With r2SCAN+rVV10, we obtain for KNa₂CuO₂ [I4mm, #107] a ΔH_f of -1.25 eV/atom.
With r2SCAN+rVV10, we obtain for Nb₂Se₂S [P2₁/m, #11] a net magnetization of 0.00 μB per atom.
With r2SCAN meta-GGA, we obtain for HgPb3 [P4/mmm] a K_0 of 43 GPa.
With r2SCAN meta-GGA, we obtain for ZrFe₁₅Pt₄₀ [P1, #1] a ΔH_f of -0.28 eV/atom.
With the study of a defect (r2SCAN, along one configuration coordinate), we obtain for Cr on the Ge site (CrGe) in scheelite HfGeO₄ a full width at half maximum of the defect emission at 300 K of 0.73 eV and a HR factor of the defect of 17.0.
With the study of a defect in HSE06 (in r2SCAN+rVV10's lattice), we obtain for a Se vacancy (VSe) in NdSb₃Se₆ [P2₁/m, #11] (remark: 4f levels left out) a defect acceptor ionization energy E_A − E_V calculated with HSE06 of 0.65 eV, a HSE06-calculated depth of the deepest anion vacancy defect level, measured from the nearer of the VBM and CBM of 0.52 eV and a donor ionisation energy E_C − E_D calculated with HSE06 of 0.50 eV.
Calculations on BaCa₂Zn [P4mm, #99] with r2SCAN meta-GGA yield a mean E_vac for a set of vacancies of 0.81 eV.
With r2SCAN, Reuss's bound at 300 K, we obtain for Sc₂ZrN₃ [Immm, #71] a Reuss bulk modulus K_R at 300 K (r2SCAN) of 221.9 GPa.
Calculations on the (111) surface of La2CoIrO6 [P21/c] with r2SCAN meta-GGA yield a specific surface energy of 1.37 J m⁻².
Calculations on Ta₃Ga₂ [P4₁32, #213] with r2SCAN meta-GGA yield a K_0 of 187 GPa.
With BEEF-vdW, on RPBE's structures, we obtain for the Zr₃GaC(130) surface [Cmcm, #63] (slab: large) a BEEF-vdW hydrogen adsorption energy E_ads of -1.06 eV.
With BEEF-vdW, on RPBE's structures, we obtain for the (010) surface of NbW [Cmmm] a BEEF-vdW oxygen adsorption energy E_ads of -2.09 eV, a BEEF-vdW nitrogen adsorption energy E_ads of -2.01 eV and a difference in adsorption energies ΔE_ads(N) − ΔE_ads(O) at the BEEF-vdW level of 0.08 eV.
Calculations on the Rh₅Ge₃(110) surface [Pbam, #55] with r2SCAN meta-GGA yield a specific surface energy of 1.68 J m⁻².
Calculations on LiSnN [P63mc] with HSE06+D3 yield a calculated smallest direct gap of 2.31 eV, a calculated band gap with SOC of 1.26 eV, a ρ of 5.51 g/cm3 and an E_compound − E_competing phases of 110 meV/atom.
Calculations on Co(C₅H₃ON₄)(N₃)·H₂O [P2₁/c, #14] with r2SCAN+rVV10 yield a K_0 of 25 GPa.
Calculations on Nd3WO6(BO3) [P63] with HSE06 hybrid DFT yield a ρ of 7.07 g/cm3 and an E_compound − E_competing phases of -17 meV/atom.
Calculations on SrGaGe₂ [Cmcm, #63] with r2SCAN meta-GGA yield a net magnetization of 0.00 μB per atom.
Experimentally, MgSiP2 (I-42d) has an electronic permittivity of 7.423 (single crystal, in the basal plane, ellipsometry). Calculations on chalcopyrite MgSiP₂ [I-42d, #122] (gap: HSE06, wavelength: 589, thickness: 500) with r2SCAN with independent particles and HSE06's gap yield a variation of the optical absorption onset with polarisation of 0.30 eV, an absorption coefficient at 589 nm of 0.00 per μm, a photovoltaic efficiency limit for an absorber thickness of 500 nm of 4.8 % and an electronic contribution to the relative permittivity at the independent-particle level of 7.66.
Calculations on Fe5Pt3 [Cmmm] with r2SCAN meta-GGA yield a ΔH_f of -0.24 eV/atom.
With r2SCAN+rVV10, we obtain for chalcopyrite CdSnAs₂ (remark: 41% if the elements aren't told apart) a proportion of the equilibrium particle surface occupied by the dominant facet type of 28 %.
With r2SCAN0, we obtain for Y₁₆Al₁₅MoO₄₈ [P-1, #2] a ΔH_f of -3.65 eV/atom.
With r2SCAN+rVV10, we obtain for Ba₂MoO₅ [Pnma, #62] a net magnetization of 0.00 μB per atom.
Calculations on InCrO3 [R-3] with r2SCAN meta-GGA yield a ΔH_f of -2.09 eV/atom.
Calculations on Y2MnCo2 [Immm] with r2SCAN meta-GGA yield a mean E_vac for a set of vacancies of 1.55 eV.